With PBE, we obtain for MnCoPdNi in Pmmm (remark: doubtful: it includes the strain energy of another functional's geometry) a formation energy from the elements of 0.0 eV atom⁻¹.
Calculations on a sheet of BiSbTe3 with PBE+D3 yield a formation energy from the elements of -0.1 eV atom⁻¹.
Calculations on InGa2N2Sb in Imm2 with MACE-MPA-0 (machine-learned potential) yield a formation energy from the elements of -0.1 eV atom⁻¹.
With r2SCAN, we obtain for Ti2MoWSe8 in P-6m2 (1 + 1 superlattice) (remark: doubtful: it includes the strain energy of another functional's geometry) a formation energy from the elements of -0.9 eV atom⁻¹.
Calculations on Br1 Cl1 Cs1 I1 Sn1 in No. 123 (2 + 2 superlattice) with MS2 (remark: doubtful: it includes the strain energy of another functional's geometry) yield a formation energy from the elements of -1.3 eV atom⁻¹.
Calculations on MnAs in P63/mmc with MACE-MPA-0 (machine-learned potential) yield a formation energy from the elements of -0.3 eV atom⁻¹. As measured, it has a formation enthalpy of -56.91 kJ/mol (powder).
Calculations on Al1 Ga1 In4 N6 in No. 7 (2 + 2 superlattice) with PBE (remark: doubtful: it includes the strain energy of another functional's geometry) yield a formation energy from the elements of -0.1 eV atom⁻¹.
Calculations on In4AsPSb2 in Pc (2 + 2 superlattice) with revTPSS (remark: doubtful: it includes the strain energy of another functional's geometry) yield a formation energy from the elements of -0.1 eV atom⁻¹.
Calculations on HfZr2MoC2N2 in Cm (1 + 1 superlattice) with PBEsol yield a formation energy from the elements of -0.8 eV atom⁻¹.
With r2SCAN, we obtain for C15 ZrIr2 (remark: doubtful: it includes the strain energy of another functional's geometry) a formation energy from the elements of -0.8 eV atom⁻¹.
With PBEsol, we obtain for Cs2CdPbF6 in Fm-3m (1 + 1 superlattice) a formation energy from the elements of -2.5 eV atom⁻¹.
Calculations on B4 W1 in No. 71 with PBEsol yield a formation energy from the elements of -0.2 eV atom⁻¹.